compound, space group, case, functional, result, lab value
SnInAgMg, "P3m1, trigonal", -, DFT-r2SCAN, ΔH_f 0.0 eV per atom, -
AuCd-type IrMo, -, (001) in-plane biaxial strain of +1%, MACE-MPA-0 (machine-learned potential), lowest zone-center optical phonon frequency (negative if imaginary) 101.3 1/cm, -
pyrite-type PtSb2, "Pa-3, cubic", -, WC, V/N 23 Å3/atom, volume = 22.28 Å³/atom (diffraction)
Ga2Zn2Pt2Al, "R-3m, rhombohedral", -, PET-MAD-S 1.6 (machine-learned potential), V/N 15 Å3/atom, -
Na3H3I2ClBr3, Cm, -, PET-OMat-S+D3(BJ) (machine-learned potential), V/N 27 Å3/atom, -
SnPd3Mg2, "C2/m, monoclinic", -, BEEF-vdW, density of states within about 0.4 eV of the Fermi energy 0.352 states/eV per atom, -
PdTiGe, "P-62m, hexagonal", -, r2SCAN-L, density of states within about 0.4 eV of the Fermi energy 0.633 states/eV per atom, -
GaZr4GeC2, "P-6m2, hexagonal", -, DFT-HSE06, density of states within about 0.2 eV of the Fermi energy 0.280 states/eV per atom; Voigt–Reuss–Hill shear modulus 101.6 GPa; Young's modulus (Voigt–Reuss–Hill average) 247.7 GPa; C11 286.4 GPa; C12 80.12 GPa; C13 82.05 GPa, -